formula  symmetry  functional  remark  result  lab value
NaBa2RuH5  I4mm  DFT-r2SCAN  -  mass per unit volume 4.93 g/cm³; formation energy ΔEcp relative to the most competing phases 95 meV per atom; cohesion energy 3.03 eV per atom  -
ZnMoO4  P-1  DFT-r2SCAN  without LO-TO splitting  highest phonon wavenumber at q = 0 (without LO–TO splitting) 996 cm-1  ZnMoO4 (P2/c): highest zone-centre phonon = 878 cm⁻¹ (powder, FT-Raman)